Calculated properties

In the lab, CuAl2 (I4/mcm) shows a volume of 14.96 Å³/atom (diffraction). Within DFT-LDA, theta-copper dialuminide [I4/mcm] is found to have a volume of 14.0 Å³ per atom.
Within r²SCAN+rVV10, CuHgZnAlTe₄ [I4̄] is found to have a volume of 29.0 Å³ per atom.